Computed values

| formula | symmetry | experiment | functional | onset of strong absorption (10 per μm) [eV] | reflectance at 589 nm [%] | refractive index at 589 nm | extinction coefficient at 589 nm | refractive index at 193 nm | extinction coefficient at 193 nm |
|---|---|---|---|---|---|---|---|---|---|
| Mg2GeO4 | C2/m | Mg2GeO4 (Fd-3m): refractive index 1.769 (powder, at 589 nm, grain immersion in white light) | TPSS | 4.469 | 10.66 | 1.970 | 0.000 | 2.041 | 0.400 |